## rhombohedral NiO (R-3m), +1.5% uniaxial deformation along [1-100]
PBEsol+SOC results
net spin moment: 0.00 Bohr magnetons per atom

## tetragonal FeLiO2 (I41/amd), parallel spins
PBEsol results
remark: doubtful
net spin moment: 0.68 Bohr magnetons per atom

## orthorhombic USSe (Pnma), +1% uniaxial deformation along [100]
r2SCAN results
net spin moment: 0.67 Bohr magnetons per atom
measured: unstrained USSe (Pnma): saturation moment per atom 0.5 μB (magnetisation)

## monoclinic GaFeInF6 (C2), moments alternating up-down-up-down
WC results
net spin moment: 0.00 Bohr magnetons per atom

## orthorhombic Cu3Au4Fe (Pmmm)
HISS results
remark: doubtful: it relaxed to a cell whose proportions differ from the given one's by over 8%
net spin moment: 0.42 Bohr magnetons per atom

## tetragonal Fe2TeS6 (P42/mnm), at 20 gigapascals
r2SCAN results
net spin moment: 0.33 Bohr magnetons per atom

## rhombohedral CoGaF6 (R-3), at 7.5 gigapascals
PBEsol results
net spin moment: 0.50 Bohr magnetons per atom

## rhombohedral Al2MnGeO6 (R3), in the unit cell of MnAl2SnO6
HSE06 results
net spin moment: 0.50 Bohr magnetons per atom

## Cu3Au-type Pt3V, +3% equibiaxial strain in (001)
LDA (VWN) results
net spin moment: 0.32 Bohr magnetons per atom
measured: unstrained Pt3V (Cu3Au type, Pm-3m): saturation moment per atom 0.0253 μB (atomically ordered)

## SrVF6 (R-3m)
HSE06 results
net spin moment: 0.12 Bohr magnetons per atom

## trigonal Zn8NbMn3 (P3m1)
LDA results
remark: doubtful: the result may owe much to the strain of another method's geometry
net spin moment: 0.67 Bohr magnetons per atom

## orthorhombic CoSr2O3H (Immm)
rVV10+U results
net spin moment: 0.29 Bohr magnetons per atom

## L12 Pb3U
LDA (VWN) results
remark: not the ground state
net spin moment: 0.62 Bohr magnetons per atom

## Mn2Fe3Pd2 (I4mm)
PBEsol results
net spin moment: 1.48 Bohr magnetons per atom

## tetragonal Cu2DySi2 (I4/mmm)
PBEsol results
net spin moment: 0.94 Bohr magnetons per atom

## cubic FeV3 (Pm-3n), in the unit cell of V3Rh
SCAN results
net spin moment: 0.10 Bohr magnetons per atom

## CuAl2-type Sn2Fe, +4.5% [100]/[001] shear strain
WC results
net spin moment: 0.46 Bohr magnetons per atom

## tetragonal Pt6FeCr (P4/mmm), -0.8% equibiaxial strain in (110)
r2SCAN results
net spin moment: 1.01 Bohr magnetons per atom

## tetragonal NiPt4Fe4 (I4/mmm), at 16 gigapascals
PBEsol results
net spin moment: 1.39 Bohr magnetons per atom

## tetragonal Al6CrHf (P4/mmm)
HSE06 results
net spin moment: 0.32 Bohr magnetons per atom

## tetragonal Cr4YC4 (I4/m)
PBEsol results
remark: doubtful
net spin moment: 0.03 Bohr magnetons per atom

## TiNi2Sb (Fm-3m), on the lattice of ZrNi2Sb
r2SCAN results
net spin moment: 0.00 Bohr magnetons per atom

## tetragonal Ni2La3O7
r²SCAN+rVV10 results
net spin moment: 0.25 Bohr magnetons per atom

## cubic Pd4RuTa (F-43m)
LAK results
net spin moment: 0.26 Bohr magnetons per atom